As measured, ZnSe (F-43m) has a volume of 22.76 Å³/atom (diffraction). DFT (PBEsol) predicts that ZnSe [P63mc, hexagonal] has a volume of 22.4 Å³/atom.
DFT (r2SCAN) gives Hf3NbPdIn [Pm, monoclinic] a volume of 19.7 Å³/atom.
TPSS predicts that BaSrFe4P2As2 [Amm2, orthorhombic] (remark: doubtful: it includes the strain energy of another functional's geometry) has a formation energy of -0.65 eV atom⁻¹.
PET-OMat-S (machine-learned potential) predicts that MgSe [P42/mnm, tetragonal] has a volume of 28.1 Å³/atom.
PBE0 gives ScAlN2 [I41/amd, tetragonal] a computed lowest direct bandgap of 2.882 eV.
DFT (PBEsol) gives Ca3Cd2As4 [C2/m, monoclinic] (remark: without LO-TO splitting) a highest optical phonon frequency at Γ of 215 1/cm.
DFT (r2SCAN) predicts that CsBeBrCl2 [Cc, monoclinic] (-2.4% strain applied along the [100] axis) has a softest optical mode frequency at q = 0 (negative if unstable) of 30.23 1/cm, an average ε_∞ of 2.585 and a mean long-wavelength refractive index of 1.608.
PET-OMat-S (machine-learned potential) gives ZnV2O6 [C2, monoclinic] (remark: doubtful: a label or description may not fit the structure that was computed) a volume of 14.6 Å³/atom.
DFT (PBEsol) gives Pd2CuIn [P4/mmm, tetragonal] a bulk modulus B_0 of 163 GPa.
hybrid DFT (HSE06) gives Ta2Nb3W [R-3m, rhombohedral] an elastic stiffness c33 of 343.1 GPa, an elastic stiffness c44 of 95.29 GPa, a ν_VRH of 0.322, a longitudinal acoustic velocity (polycrystalline average) of 5.146 km s⁻¹, a polycrystalline transverse sound velocity of 2.637 km s⁻¹ and a Debye characteristic temperature from elastic data of 335.0 K.
AM05 gives In3AlAs4 [P3m1] a softest optical mode frequency at q = 0 (negative if unstable) of 37.21 1/cm.
r2SCAN+SOC predicts that Zr2Ta2AgAu [P4mm] has a volume of 19.1 Å³/atom.
r2SCAN+SOC predicts that cubic Pt3Al (-0.75% strain applied along the [111] axis) has a volume of 14.6 Å³/atom.
DFT (r2SCAN) gives SnFe3Ge2 [P6/mmm] (-1.5% uniaxial strain along [11-20], other dimensions held) an electronic density of states near the Fermi level (within about 0.2 eV) of 0.534 states/eV per atom, a DOS spin polarization near E_F of -3.43 %, a largest atomic spin magnetic moment of 2.366 Bohr magnetons, an E_strain of 2.411 meV atom⁻¹ and a σ (uniaxial, tension positive) of -3.604 GPa.
SOGGA predicts that Sc2CoAg [P4/mmm, tetragonal] has an electronic density of states near the Fermi level (within about 0.2 eV) of 0.701 states/eV per atom, an average electron speed at the Fermi level of 3.998 10⁵ m/s, a DOS spin polarization near E_F of 2.99 % and a largest atomic spin magnetic moment of 0.536 Bohr magnetons.
DFT (PBEsol) gives MgAg2SnTe4 [I-4, tetragonal] (remark: without LO-TO splitting) a highest optical phonon frequency at Γ of 245 1/cm.